According to SCAN, Li₃Pb (Fm3̄m) has a volume per atom of 18.4 Å³/atom. Experimentally, it has a volume of 18.69 Å³/atom (diffraction).
According to SevenNet-l3i5 (machine-learned potential), NdRh₃C (Pm3̄m) has a volume per atom of 15.2 Å³/atom.
According to rev-vdW-DF2, Lu4Ti3O12 (R-3) (at 16 GPa) has a volume per atom of 10.2 Å³/atom.
According to SevenNet-l3i5 (machine-learned potential), Co₂PdNi₂ (R3̄m) (biaxially strained by +2% in the (0001) plane) has a volume per atom of 12.1 Å³/atom.
At the GGA-PBE level, KNbO3 (Pm-3m) (-1.5% biaxial strain in the (110) plane) shows a volume per atom of 12.8 Å³/atom. In experiments on unstrained KNbO3 (P4mm), the volume is 12.98 Å³/atom (diffraction).
At the GGA-PBEsol level, SnSi11 (P3m1) (-1.5% biaxial strain in the (0001) plane) shows a volume per atom of 20.5 Å³/atom.
At the GGA-PBE level, Li₂Be₂CS (P4mm) shows a volume per atom of 10.3 Å³/atom.
At the MACE-MPA-0 (machine-learned potential) level, SrCaCu₂Se₄ (P4/mmm) (biaxially strained by -0.75% in the (100) plane) shows a volume per atom of 24.0 Å³/atom.
According to r2SCAN meta-GGA, SrZn2Ge2 (I4/mmm) has a volume per atom of 20.3 Å³/atom.
At the RPBE level, B2 RuGa (Pm-3m) shows a volume per atom of 14.2 Å³/atom. Experiment gives it a volume of 13.64 Å³/atom (diffraction).
At the GGA-PBEsol level, TlTiOSe (Pmm2) shows a volume per atom of 22.2 Å³/atom.
At the PET-OMat-S (machine-learned potential) level, CsCl-type CoAl (biaxially strained by -1% in the (001) plane) shows a volume per atom of 11.5 Å³/atom.